CaAl4As4Se [R3m] by PET-OMat-S (machine-learned potential) (remark: without LO-TO splitting) => highest Γ-point phonon frequency 384 cm^-1
CsNaHgF6 (cesium sodium mercury fluoride) [P312] by DFT-PBEsol => V/N 20.9 Å^3/atom
IrPtAl2 [Cmmm] by N12 (remark: without LO-TO splitting) => highest Γ-point phonon frequency 317 cm^-1
BaPbSe2 (barium lead selenide) [P4/mmm] by WC => V/N 32.2 Å^3/atom
Mg2SeTe [P3m1], -1.5% biaxial strain in the (0001) plane, other dimensions held by QSGW => calculated energy gap 3.75 eV
Mn6InGaC2 (manganese indium gallium carbide) [Fm-3m], -2% uniaxial deformation along [001] by DFT-r2SCAN => average DOS within approximately ±0.2 eV of the Fermi level 0.442 states/eV per atom, spin polarization near E_F -44.16 %, highest spin magnetic moment among all atomic sites 3.206 μB, total energy per atom referenced to zero strain 4.069 meV atom⁻¹, uniaxial tensile stress (negative in compression) -5.049 GPa
KTaF6 (potassium hexafluorotantalate) [R-3m] by DFT-PBEsol => incompressibility 15 GPa
WPd3 [I4/mmm], at 10 GPa by PET-OMat-S (machine-learned potential) => V/N 14.5 Å^3/atom
Cd2SSe [R3m] by MS1 => V/N 27.4 Å^3/atom
Nb2Ni3Co intermetallic [R-3m], pressure: 10 GPa by PET-MAD-S 1.6 (machine-learned potential) => lowest ω_opt(Γ) (< 0 if imaginary) 44.30 cm^-1
SrPt2Cd3 [P6/mmm] by DFT-r2SCAN => average DOS within approximately ±0.2 eV of the Fermi level 0.370 states/eV per atom, direction-averaged ω_p 6.254 eV, ħω_p,ab 5.176 eV, c-axis Drude plasma frequency 7.984 eV, product of resistivity and electron mean free path, averaged over directions 12.19 10⁻¹⁶ Ω m², basal-plane ρλ 16.14 10⁻¹⁶ Ω m²
Cs2Te5 (cesium telluride) [C2/m] by vdW-DF3-opt1 => average electron effective mass 0.28 m_0
Ca3GeO [Imma] by MACE-MPA-0 (machine-learned potential) (remark: without LO-TO splitting) => highest Γ-point phonon frequency 337 cm^-1
CuPt-ordered InGaP2 [R3m], (10-10)-plane biaxial strain: +3%, cell clamped out of plane by DFT-HSE06 => calculated direct band gap 1.073 eV; vs experimental value: unstrained InGaP2 (R3m): band gap = 1.8 eV (spontaneously ordered sample, approximate value)
Zr5Ru3 intermetallic [P4/mmm], uniaxially strained by -2.25% along [110], zero transverse strain by CHGNet 0.3.0 (machine-learned potential) => lowest ω_opt(Γ) (< 0 if imaginary) 33.12 cm^-1
InGaCdO4 (indium gallium cadmium oxide) [R3m], in the unit cell of InGaZnO4 by DD-RSH-CAM => calculated energy gap 3.77 eV
Cd7ZnTe8 (cadmium zinc telluride) [P3m1] by DFT-PBEsol (remark: without LO-TO splitting) => highest Γ-point phonon frequency 182 cm^-1
Mg2HfZrN4 (magnesium hafnium zirconium nitride) [P2/m] by DFT-PBEsol (remark: doubtful) => static ε_r 43.9
Nb2Al [I4/mmm], on the lattice of Nb2In by PBEsol+SOC => lowest ω_opt(Γ) (< 0 if imaginary) 159.4 cm^-1
AlGa3TeSe2S [Pm] by rVV10 => calculated energy gap 0.44 eV
Rb2KInBr4 (rubidium potassium indium bromide) [P2/m], -1% uniaxial deformation along [001] by DFT-PBEsol => V/N 37.3 Å^3/atom
Ni7Ge [Fm-3m] by DFT (LDA) => V/N 10.3 Å^3/atom
Ba2AgAuO4 (barium silver gold oxide) [C2/m] by r²SCAN+D4 (remark: doubtful) => directionally averaged hole effective mass (harmonic mean) 1.404 m_0
La2TaNbS8 (lanthanum tantalum niobium sulfide) [C2] by PET-MAD-S 1.6 (machine-learned potential) => incompressibility 69 GPa
tetrataenite (NiFe), -3% uniaxial deformation along [100] by DFT-r2SCAN => average DOS within approximately ±0.2 eV of the Fermi level 0.591 states/eV per atom, mean Fermi speed 5.123 10⁵ m/s, spin polarization near E_F -52.27 %, highest spin magnetic moment among all atomic sites 2.933 μB; vs experimental value: unstrained NiFe (alloy, Fm-3m): ordered moment = 2.6 μB (for Fe, neutron diffuse scattering)
Sr2RuGa [R3m], at 3 GPa by DFT-r2SCAN (remark: without LO-TO splitting) => highest Γ-point phonon frequency 266 cm^-1
Hg3As2I2 [C2/m], pressure: 2 GPa by r²SCAN+D3(BJ) (remark: without LO-TO splitting) => highest Γ-point phonon frequency 231 cm^-1
Ta3Nb intermetallic [Fm-3m] by DFT-PBEsol => incompressibility 202 GPa
MgCd2HgTe4 [Pm], at 2 GPa by PBE0 => calculated energy gap 2.07 eV
Ta3RuCd2 intermetallic [P4/mmm] by DFT-r2SCAN => calculated density 13.46 g/cm3, nearest-neighbor distance averaged over all atoms 2.806 Å, cell parameter a 2.908 Å, cell length c 12.67 Å, average distance from the Ta site to its first coordination shell 2.969 Å
TiMoSi4 (titanium molybdenum silicide) [C2/m] by r²SCAN+D3(BJ)-ATM => V/N 13.5 Å^3/atom
normal spinel magnesium orthostannate by PBEsol+D3 => calculated direct band gap 2.035 eV